crystal; space group; system; functional; remark; result; observed
CsOs2O6; Fd-3m, No. 227; -; RPBE; -; "longitudinal sound velocity 5.67 km s⁻¹; shear wave velocity 3.33 km s⁻¹; Debye temperature 442 K"; Debye temperature 232 K (β-pyrochlore)
full-Heusler Ni2HfSn; Fm-3m, No. 225; -; PBE0; -; E_f -0.57 eV atom⁻¹; -
Cr2O3; R-3c, No. 167; -; HSE; of the electrons alone, at long wavelengths; "n 2.29; n_max − n_min 0.0408"; refractive index 2.551 (hexagonal, at 589 nm)
chalcopyrite LiGaTe2; I-42d; -; PBE0; -; calculated Eg^dir 3.22 eV; band gap 2.41 eV (chalcopyrite, single crystal, 298 K)
Eu; Im-3m, No. 229; -; r2SCANh; -; Debye temperature 131 K; Eu (phase not stated): Debye temperature 118 K (low-temperature limit (0 K))
SrGa2O4; P21/c; -; PBE0; -; optical dielectric constant 3.02; -
Na6Si3OS8; P21/c, No. 14; structure from r2SCAN relaxation; PBE0; -; calculated Eg^dir 5.39 eV; -
m-ZrO2; -; -; r2SCAN+D3, Reuss's bound, as under hydrostatic pressure; -; bulk modulus 154 GPa; bulk modulus 159 GPa (powder, 298 K, synchrotron X-ray diffraction under hydrostatic pressure)
B2 HfRu; Pm-3m, No. 221; -; optB86b-vdW; -; cell parameter a 3.222 Å; a = 3.233 Å (diffraction)
CeCu2Si2; I4/mmm, No. 139; -; r2SCAN+D3; -; "cell parameter a 4.036 Å; lattice constant c 9.864 Å"; a = 4.1, c = 9.94 Å (ThCr2Si2 type)
alpha-Fe2O3; R-3c, No. 167; -; BLYP; -; bulk modulus 158 GPa; bulk modulus 219 GPa (corundum type, single crystal, 300 K, single-crystal X-ray diffraction)
CoSn-type RhPb; -; -; LAK; -; volume 22.7 A^3/atom; volume 20.61 Å³/atom (diffraction)
β-K2CrO4; -; -; optB86b-vdW; without LO-TO splitting; highest-frequency Γ mode without LO–TO splitting 951 cm^-1; -
L21 Rh2CuSn; -; -; PBE+D3; -; volume 14.5 A^3/atom; volume 14.51 Å³/atom (diffraction)
Ti3AlC2; P63/mmc; -; LAK; -; "cell parameter a 3.084 Å; lattice constant c 18.735 Å"; a = 3.075, c = 18.567 Å (312 MAX phase, hexagonal, 300 K, powder XRD)
LiLuF4; I41/a, No. 88; -; RPBE; -; volume 12.5 A^3/atom; -